First-principles data

Al<sub>2</sub>S<sub>3</sub> in R-3c
functional: HSE06+D3
computed E<sub>gap</sub>: 3.4 eV
experimental value: Al2S3 (α, P61): band gap = 4.1 eV (300 K)

CdCN<sub>2</sub> in I-42d
functional: DFT-HSE06
computed E<sub>gap</sub>: 3.8 eV

In4AlAs5 in R3m
functional: r2SCAN+rVV10
computed E<sub>gap</sub>: 0.4 eV

SiO<sub>2</sub> in Ibam
functional: DFT-HSE06
computed E<sub>gap</sub>: 7.6 eV
experimental value: SiO2 (quartz, P3121): band gap = 9.0 eV (approximate)

ordered Mg<sub>0.8</sub>Cd<sub>0.2</sub>S in I4/m
functional: DFT-HSE06
computed E<sub>gap</sub>: 3.0 eV

α-BiB<sub>3</sub>O<sub>6</sub>
functional: HSE06+D3
computed E<sub>gap</sub>: 5.3 eV
experimental value: band gap = 4.55 eV (single crystal)

P2O3 in P21
functional: DFT-HSE06
computed E<sub>gap</sub>: 3.1 eV

Hf<sub>7</sub>BiSi<sub>7</sub>BO<sub>32</sub> in Pmm2
functional: r2SCAN+rVV10
computed E<sub>gap</sub>: 0.7 eV

HfNI in Pmmn
functional: DFT-HSE06
computed E<sub>gap</sub>: 2.6 eV

GdBi17As6Te17S in P1
functional: DFT-HSE06
computed E<sub>gap</sub>: 0.7 eV

omeiite (OsAs<sub>2</sub>) in Pnnm
functional: DFT-HSE06
computed E<sub>gap</sub>: 1.3 eV
experimental value: optical gap = 0.9 eV (298 K, diffuse reflectance)

IrSn<sub>6</sub>Ga<sub>23</sub>O<sub>48</sub> in P1
functional: r2SCANh
computed E<sub>gap</sub>: 1.2 eV

Al7Sb2Te8 in C2
functional: DFT-HSE06
computed E<sub>gap</sub>: 2.5 eV

NbScSi<sub>2</sub>O<sub>8</sub> in I-4m2
functional: DFT-HSE06
computed E<sub>gap</sub>: 4.5 eV

RhInO<sub>3</sub> in Pnma
functional: DFT-HSE06
computed E<sub>gap</sub>: 2.2 eV

Al<sub>2</sub>Hf in Cmmm
functional: DFT-r2SCAN
computed E<sub>gap</sub>: 0.0 eV

ZnScAsS in R3m
functional: HSE06+D3
computed E<sub>gap</sub>: 0.4 eV

TlCo<sub>4</sub>As<sub>12</sub> in Im-3
functional: DFT-r2SCAN
computed E<sub>gap</sub>: 0.0 eV

Re<sub>2</sub>ZnN<sub>4</sub> in Pbcm
functional: DFT-HSE06
computed E<sub>gap</sub>: 0.9 eV

ordered ZnGa<sub>2</sub>Se<sub>2.5</sub>S<sub>1.5</sub> in P2<sub>1</sub>
functional: DFT-r2SCAN
computed E<sub>gap</sub>: 1.8 eV

TlGa<sub>5</sub>O<sub>6</sub>H<sub>6</sub>F<sub>12</sub> in P-1
functional: DFT-r2SCAN
computed E<sub>gap</sub>: 3.1 eV

Cr<sub>3</sub>Mg<sub>2</sub>N<sub>5</sub> in R-3m
functional: DFT-HSE06
computed E<sub>gap</sub>: 0.0 eV

fergusonite NbTmO<sub>4</sub>
functional: DFT-HSE06
remark: 4f levels left out
computed E<sub>gap</sub>: 5.2 eV

Zn<sub>8</sub>Hg<sub>7</sub>GdPSe<sub>8</sub>S<sub>7</sub> in Cm
functional: DFT-HSE06
computed E<sub>gap</sub>: 1.4 eV